ScNbNi2 in Pm / RPBE / density of states within about 0.2 eV of the Fermi level: 0.771 states/eV per atom / mean Fermi velocity: 1.956 10⁵ m/s
hexagonal Na6AsBi in P-6m2, hexagonal / revPBE (remark: doubtful: it includes the strain energy of another functional's geometry) / energy of formation: -0.38 eV/atom
Sc2GaN3 in P-3m1 / DFT (LDA) / theoretical smallest direct gap: 1.915 eV
HfTa5C6 in C2/m, +1.5% shear strain between [010] and [001] / DFT-PBE / mean distance to the nearest neighbour: 2.233 Å / shortest distance from Hf to its first shell of neighbours: 2.273 Å / longest distance from Hf to its first shell of neighbours: 2.293 Å
HfTiN2 in P4/mmm, +3% shear strain between [110] and [001] / DFT-PBE / density of states within about 0.4 eV of the Fermi level: 0.384 states/eV per atom / energy relative to the unstrained cell: 4.335 meV/atom / shear stress: 4.222 GPa
tetragonal SrPbZr2O6 in I-42m, tetragonal, -3% equibiaxial strain in (001) / DFT-PBE (remark: doubtful) / mean electron mass: 0.51 m_e
hexagonal WS2 in P63/mmc, hexagonal, +0.8% equibiaxial strain in (0001) / PBE+D3(BJ) / strain normal to the (0001) plane: -0.258 %
monoclinic Cd4ZnHgTe6 in Pm, monoclinic, ε = +2.25% along [010], all other strain components zero / DFT-PBEsol (remark: doubtful: the gap is so narrow that the bands may be inverted) / mean electron mass: 0.03 m_e
TiSiO4 in P2 / DFT-PBEsol (remark: doubtful) / mean electron mass: 5.17 m_e
trigonal Cd6SeTe5 in P-3m1, trigonal / DFT-PBEsol / density: 7.333 g/cm³ / mean distance to the nearest neighbour: 2.955 Å / lattice constant a: 4.179 Å / lattice constant c: 20.83 Å / mean distance from the Cd site to its 6 nearest neighbours: 2.973 Å
tetragonal MgNiH2 in P4/mmm, tetragonal, +1% equibiaxial strain in (001) / DFT-PBEsol (remark: doubtful) / energy relative to the unstrained cell: 1.090 meV/atom / mean in-plane stress, positive in tension: 2.595 GPa
trigonal CuAlTe2 in P3m1, trigonal, -1% equibiaxial strain in (0001) / PET-OMAD-S (machine-learned potential) / volume: 26.7 Å³/atom
Ta2WMo2C5 in P3m1 / PET-OMAD-S (machine-learned potential) / bulk modulus: 310 GPa
seifertite (SiO2) in Pbcn / PET-MAD-S 1.6 (machine-learned potential) / volume: 7.7 Å³/atom; vs observed: SiO2 (P3221): volume = 13.03 Å³/atom (diffraction)
TiWO5 in Amm2 / PET-OMat-S (machine-learned potential) (remark: without LO-TO splitting) / top optical phonon: 808 cm-1
orthorhombic Pb2SiC in Pmm2, orthorhombic / DFT-PBE / volume: 24.4 Å³/atom
rhombohedral HgPSe2 in R-3m, rhombohedral, at p = 1 GPa / DFT-PBE / density of states within about 0.2 eV of the Fermi level: 0.488 states/eV per atom / mean Fermi velocity: 6.857 10⁵ m/s
tetragonal AgBiCr2O8 in I-4, tetragonal, +1.8% shear, axes [100] and [001] / DFT-HSE06 / theoretical band gap: 2.26 eV
α-MgH2 in P42/mnm, at 8 GPa / PBE+D4 / theoretical band gap: 3.77 eV
rhombohedral AuCuI2 in R3m, rhombohedral / DFT-PBEsol / elastic constant C33: 72.05 GPa / elastic constant C44: 9.04 GPa / Poisson's ratio (Hill average): 0.402 / longitudinal speed of sound in a polycrystal: 2.819 km/s / transverse speed of sound in a polycrystal: 1.142 km/s / elastic Debye temperature: 124.3 K
L12 Pt3Ni / PET-OMat-S (machine-learned potential) (remark: not the ground state) / volume: 14.5 Å³/atom
K4ZnBiAs in R3m, -1% biaxial strain in the (10-10) plane / DFT-PBE / theoretical smallest direct gap: 0.550 eV
orthorhombic NbCoCu in Imma, orthorhombic, +1.6% equibiaxial strain in (001) / DFT (LDA) / density of states within about 0.2 eV of the Fermi level: 1.345 states/eV per atom / largest spin moment on one atom: 0.000 μB
tetragonal InP in P4/mmm, tetragonal / vdW-DF-C09 / volume: 21.7 Å³/atom; vs observed: InP (F-43m): volume = 25.27 Å³/atom (diffraction)
monoclinic HfMo2N3 in C2/m, monoclinic, C2/m-ordered, unlike-pair fraction 50% / DFT-PBE (remark: doubtful: it includes the strain energy of another functional's geometry) / energy relative to the C2/m order with 33% unlike pairs: -38.41 meV/atom
SnMoS2Se2 in P3m1 / PBE+D3(BJ) / lattice constant a: 3.431 Å / lattice constant c: 12.18 Å / density: 5.842 g/cm³ / mean distance to the nearest neighbour: 2.552 Å / shortest distance from S to its first shell of neighbours: 2.461 Å / longest distance from S to its first shell of neighbours: 2.565 Å
hexagonal AgIn in P-6m2, hexagonal / DFT-PBEsol / density: 9.285 g/cm³ / mean distance to the nearest neighbour: 2.925 Å / lattice constant a: 3.177 Å / lattice constant c: 4.557 Å / mean distance from the In site to its 12 nearest neighbours: 3.051 Å
orthorhombic Hf2WMoSi8 in Cmm2, orthorhombic / PET-OMAD-S (machine-learned potential) / energy of formation: -0.46 eV/atom
monoclinic LaYTa2O8 in P2, monoclinic, -1% equibiaxial strain in (010) / DFT-PBEsol / volume: 12.7 Å³/atom
monoclinic TiAl in P2/m, monoclinic, +1.5% shear, axes [001] and [010] / PET-MAD-S 1.6 (machine-learned potential) / energy relative to the unstrained cell: 0.877 meV/atom / shear stress: 1.128 GPa
VCuCl2F in C2/m, at 6 GPa / BLYP / net moment: 0.00 μB/atom
cubic ordered Al0.75In0.25P in P-43m, cubic, ε = +1% along [001], all other strain components zero / B3LYP / theoretical smallest direct gap: 3.024 eV